Calculated properties

Q: What does B1WC give for Na3HF2 (space group P-3m1, trigonal)?
A: The calculated direct band gap is 6.459 eV.

Q: What does HSE06+D3 give for HgO (space group P3_221, trigonal) (+2.4% axial strain along [0001] at fixed cross-section)?
A: The lowest optical phonon frequency at Γ (imaginary shown as negative) is 31.69 1/cm.

Q: What does rMS-RPBEl give for Ti4Ta4SiGe3 (space group Amm2, orthorhombic)?
A: The near-Fermi-level density of states (DOS, window half-width ≈ 0.4 eV) is 0.581 states/eV per atom.

Task: estimate the TM result for A15 Nb3Si (space group Pm-3n).
Answer: volume 16 Å3/atom
Measurements on Nb3Si (Pm-3m) find a volume of 18.79 Å³/atom (diffraction).

Q: What does HSE06+D3 give for AuNCO (space group P2_1/m, monoclinic) (using the AgNCO cell parameters)?
A: The calculated electronic band gap is 4.0 eV.

Q: What does MACE-MPA-0+D3(BJ) (machine-learned potential) give for Pb2Zn3Se3Te2 (space group R3m, rhombohedral) (remark: without LO-TO splitting)?
A: The ω_max(Γ) is 194 1/cm.

Task: estimate the DFT (r2SCAN) result for ScTiZn (space group P4/nmm).
Answer: e-ph resistivity at 300 K (I ∥ ab) 42.38 μΩ-cm, phonon-limited resistivity along the c axis at 300 K 121.9 μΩ-cm, λep 0.332 and electronic MFP λe (T = 300 K) 3.583 nm

Task: estimate the r2SCAN+rVV10+SOC result for YInGe2O7 (space group C2) (+1% biaxial strain in the (001) plane).
Answer: volume 13 Å3/atom

Q: What does DFT (r2SCAN) give for CaScGe2 (space group Amm2, orthorhombic)?
A: The λep is 0.467 and the electronic MFP λe (T = 300 K) is 4.350 nm.

Q: What does DFT (r2SCAN) give for KH2I (space group Pmmn)?
A: The hole effective mass (harmonic mean over directions) is 1.433 m₀.

Q: What does hybrid DFT (HSE06) give for Zr2Pt2GaSb (space group I-42d, tetragonal) (pressure: 2 GPa)?
A: The calculated electronic band gap is 1.5 eV.

Task: estimate the PET-MAD-S 1.6+D3(BJ) (machine-learned potential) result for Cd2MgZn3S2Se4 (space group P1, triclinic).
Answer: Hill shear modulus 22.59 GPa, Young's modulus (Voigt–Reuss–Hill average) 60.28 GPa, ω_max(Γ) of the simulation cell 358.0 1/cm, ΔE_mix vs. Imm2 CdZn2SSe2 and Imm2 CdMg2SSe2 5.140 meV/atom, νH 0.334 and polycrystalline longitudinal sound velocity 4.332 km/s

Q: What does GLLB-SC give for MgCd2S2Te (space group P3m1, trigonal)?
A: The average electron effective mass is 0.18 m₀.

Q: What does DFT (PBEsol) give for Ca2Ni3As (space group R-3m)?
A: The lowest optical phonon frequency at Γ (imaginary shown as negative) is 112.1 1/cm.

Task: estimate the DD-RSH-CAM result for SnZn4Se5 (space group Imm2, orthorhombic) (biaxially strained by +1% in the (001) plane, cell otherwise fixed).
Answer: calculated electronic band gap 1.7 eV

Q: What does DFT (PBEsol) give for LaCu2GeSi (space group I4mm, tetragonal)?
A: The elastic modulus C33 is 171.1 GPa, the elastic modulus C44 is 80.64 GPa, the free-carrier plasma energy averaged over all directions is 4.912 eV, the in-plane Drude plasma frequency is 4.864 eV, the Drude plasma energy ħω_p along the c axis is 5.008 eV and the direction-averaged ρλ is 15.35 10⁻¹⁶ Ω m².